compound; symmetry; system; functional; remark; computed band gap E_g [eV]; expt.
KTl3Cl4; Im-3m, no. 229; -; G0W0 with spin-orbit coupling; -; 3.35; -
Ba2MgSe3; Pnma, no. 62; -; HSE06 hybrid DFT; -; 2.85; -
Zr2CuSi2PSe; P4/nmm, no. 129; -; r2SCAN meta-GGA; -; 0.00; -
LaSnAsO; P-3m1, no. 164; -; HSE06 hybrid DFT; -; 0.60; -
Sr2Zr2V2O11; R32; -; HSE06 hybrid DFT; -; 4.30; -
Mg2Cd2TeS3; Pmn2_1, no. 31; -; HSE06 hybrid DFT; -; 2.82; -
tin diselenide; Pnma, no. 62; -; HSE06 hybrid DFT; -; 0.71; SnSe2 (CdI2 type (C6), P-3m1): band gap 1.0 eV (indirect)
lead pyroarsenate; Imma, no. 74; -; r2SCAN meta-GGA; -; 1.32; -
Li3IrPd4Cd4In4; P-43m, no. 215; -; r²SCAN+rVV10; -; 0.00; -
Li3Mg6HfTaO12; F222, no. 22; -; r2SCAN meta-GGA; -; 4.33; -
La15TcO16Se4S8; Pm; -; HSE06 hybrid DFT; -; 2.45; -
BaBiO2(IO3); Cmc21; -; HSE06 hybrid DFT; -; 3.54; -
Sr5GdMg6O12; P2_1/m, no. 11; -; HSE06 hybrid DFT; -; 1.08; -
KHf20Ta6C24Se4; P2/m, no. 10; -; r2SCAN meta-GGA; -; 0.00; -
Bi2CdSe4; Fd-3m, no. 227; -; r²SCAN+rVV10; -; 0.69; -
TiOsCl6; Fdd2; -; r²SCAN+U; -; 1.14; -
Ca5(HAsO4)2(AsO4)2·4H2O; C2/c; -; HSE06 hybrid DFT; -; 6.03; -
SbO(AsO4); P4/n, no. 85; -; HSE06 hybrid DFT; -; 3.54; -
Pr2Ti3O9; P-3c1, no. 165; -; HSE06 hybrid DFT; 4f levels left out; 3.73; -
CeHf3O8; P1, no. 1; -; HSE06 hybrid DFT; -; 3.67; -
alpha-silicon nitride; P31c, no. 159; -; r2SCAN meta-GGA; -; 5.34; optical gap 5.6 eV (powder, diffuse reflectance edge)
aluminum telluride; P6_1, no. 169; -; r²SCAN+rVV10; -; 1.66; Al2Te3 (phase not stated): band gap 2.5 eV
LaBiW2O9; P2_1/c, no. 14; -; r2SCAN meta-GGA; -; 2.46; -
K5Mo4SbO16; P-1; no spin; r2SCAN meta-GGA; -; 3.61; -
Ra2Zr6N9; P-3, no. 147; -; r2SCAN meta-GGA; -; 0.00; -
ZnBeSi2N4; I-4; -; DD-r²SCANH with spin-orbit coupling; -; 5.64; -
Li8GeO6; P6_3cm, no. 185; -; r2SCAN meta-GGA; -; 4.39; -
Y6Ni3Rh3Bi4Sb2; Pmm2, no. 25; -; r2SCAN meta-GGA; -; 0.00; -
AsTe2; C2/m, no. 12; -; HSE06 hybrid DFT; -; 0.00; -
RaSn2O5; Cmce; -; HSE06 hybrid DFT; -; 3.18; -
Ca15MgBi8I8; Pc, no. 7; -; r²SCAN+rVV10; -; 1.29; -
GaNb7O12; R3, no. 146; -; HSE06 hybrid DFT; -; 1.53; -